{"compound": "rock-salt strontium sulphide", "space_group": "Fm3̄m", "method": "r2SCAN-L", "formation enthalpy [eV atom⁻¹]": -2.38, "experiment": "formation enthalpy = -113.1 kcal/mol (298 K)"}
{"compound": "TiBr₂ (titanium dibromide)", "space_group": "P3̄m1", "method": "DFT (LDA)", "formation enthalpy [eV atom⁻¹]": -1.13, "experiment": "formation enthalpy = -96.9 kcal/mol (298 K)"}
{"compound": "cubic CsSnCl3", "space_group": "Pm-3m", "method": "RPBE", "formation enthalpy [eV atom⁻¹]": -1.44}
{"compound": "Ag3VO4", "space_group": "C2/c", "method": "DFT-PBE", "formation enthalpy [eV atom⁻¹]": -1.12}
{"compound": "CdSc2S4", "space_group": "Fd-3m", "method": "r2SCAN0", "formation enthalpy [eV atom⁻¹]": -1.94}
{"compound": "Tl3PS4", "space_group": "Pnma", "method": "BLYP", "remark": "it relaxed far from the starting structure", "formation enthalpy [eV atom⁻¹]": -0.48}
{"compound": "hexagonal lutetium manganite", "space_group": "P6₃cm", "method": "r2SCAN0", "formation enthalpy [eV atom⁻¹]": -3.05}
{"compound": "ScSI", "space_group": "Pmmn", "method": "DFT-HSE06", "formation enthalpy [eV atom⁻¹]": -1.85}
{"compound": "spinel Mn ferrite", "method": "DFT-r2SCAN", "formation enthalpy [eV atom⁻¹]": -1.79, "experiment": "formation enthalpy = -293.5 kcal/mol (spinel, 298 K, galvanic cell EMF)"}
{"compound": "beta-NaFeO2-type lithium gallium sulfide", "method": "DFT-r2SCAN", "formation enthalpy [eV atom⁻¹]": -1.19}
{"compound": "B4C", "space_group": "Cm", "method": "PET-OMat (a learned potential that was trained on PBE), at its own relaxed structure and not DFT's", "formation enthalpy [eV atom⁻¹]": -0.07, "experiment": "B4C (R-3m): formation enthalpy = -17.1 kcal/mol (298 K)"}
{"compound": "HoIr2", "space_group": "Fd-3m", "method": "r2SCANh", "formation enthalpy [eV atom⁻¹]": -0.94}
{"compound": "NaCl-type lithium hydride", "method": "optB88-vdW", "formation enthalpy [eV atom⁻¹]": -0.52, "experiment": "formation enthalpy = -90.54 kJ/mol (298.15 K)"}
{"compound": "YCrO₄ (yttrium chromate(V))", "space_group": "I4₁/amd", "method": "SCAN", "formation enthalpy [eV atom⁻¹]": -2.86}
{"compound": "LiCrGe2O6", "space_group": "P21/c", "method": "DFT (LDA)", "formation enthalpy [eV atom⁻¹]": -2.07}
{"compound": "orthorhombic LaGaO3", "space_group": "Pnma", "method": "optB88-vdW", "formation enthalpy [eV atom⁻¹]": -2.93}
{"compound": "Nd₃Ni₁₃B₂", "space_group": "P6/mmm", "method": "rev-vdW-DF2", "formation enthalpy [eV atom⁻¹]": -0.39}
{"compound": "Hg₂SO₄ (mercury(I) sulfate)", "space_group": "P2/c", "method": "r2SCAN+rVV10", "formation enthalpy [eV atom⁻¹]": -1.08, "experiment": "formation enthalpy = -741.7 kJ/mol (298 K)"}
{"compound": "Ni₂TiSn", "space_group": "Fm3̄m", "method": "optB88-vdW", "formation enthalpy [eV atom⁻¹]": -0.43, "experiment": "formation enthalpy = -187 kJ/mol (298 K, direct reaction calorimetry)"}
{"compound": "gamma′-tetrairon nitride", "method": "PBE+D3", "formation enthalpy [eV atom⁻¹]": -0.05, "experiment": "formation enthalpy = -10.9 kJ/mol (at 298 K)"}
{"compound": "Nd2Ti2O7", "space_group": "P21", "method": "r2SCAN+D3", "formation enthalpy [eV atom⁻¹]": -3.63}
{"compound": "tetragonal bismuth oxide iodide", "space_group": "P4/nmm", "method": "PBE+D3", "formation enthalpy [eV atom⁻¹]": -1.02}
{"compound": "BiSeI", "space_group": "Pnma", "method": "B3LYP", "remark": "it relaxed far from the starting structure", "formation enthalpy [eV atom⁻¹]": -0.43, "experiment": "formation enthalpy = -102.4 kJ/mol (powder, 298 K, EMF with an ionic-liquid electrolyte)"}
{"compound": "NiCO3", "space_group": "R-3c", "method": "r2SCANh", "formation enthalpy [eV atom⁻¹]": -1.55, "experiment": "formation enthalpy = -1.428 eV/atom (single crystal, 298 K)"}